Computed values

DFT (PBEsol) predicts that Na (Im3̄m) (-1.5% (111) biaxial strain) (remark: doubtful: the k-mesh, or the interpolation on it, may be too coarse) has an E_strain of 0.584 meV atom⁻¹. HSE06 hybrid DFT predicts that Pd₃Mn (Pm3̄m) (lattice parameters set to MnNi₃ values) has a N(E) within ~0.2 eV of EF of 0.393 states/eV per atom, a DOS spin polarization near EF of -52.21 % and a maximum atom-resolved spin moment of 4.109 Bohr magnetons. When unstrained Pd3Mn (I4/mmm) is measured, the ordered moment is 4 μB (powder, for Mn, neutron diffraction). HSE03 gives SrPdAl3 (Fmm2) a calculated band-gap energy of 0.00 eV. r²SCAN+D3(BJ) gives 4Hb-TaS₂ (-0.5% (0001) biaxial strain) an average volume per atom of 19.0 Å³/atom. When unstrained TaS2 (Fmm2) is measured, the volume is 35.06 Å³/atom (diffraction).